{"compound": "FGaT", "space_group": "P63/mmc", "method": "r2SCAN+rVV10", "remark": "the magnetic order is undecided", "largest atomic magnetic moment [μ_B]": 2.80, "net magnetization [T]": 0.71, "absolute DOS spin polarization at EF [%]": 16, "energetic preference for ferromagnetism over the lowest-lying alternative ordering [meV per magnetic atom]": 1, "measured": "ordered moment 1.68 μB (hexagonal layered van der Waals, for Fe, 3 K, vibrating sample magnetometry), saturation moment per atom 0.8039 μB (hexagonal layered, 2 K, SQUID magnetometry)"}
{"compound": "melilite Sr2CoSi2O7", "method": "r2SCAN+U", "largest atomic magnetic moment [μ_B]": 2.51, "net magnetization [T]": 0.00, "energetic preference for ferromagnetism over the lowest-lying alternative ordering [meV per magnetic atom]": -3, "measured": "ordered moment 2.94 μB (single crystal, for Co, 2.3 K, single-crystal neutron diffraction), saturation moment per atom 0.2917 μB (single crystal, in a saturating field, 2 K, high-field magnetization up to 32 T)"}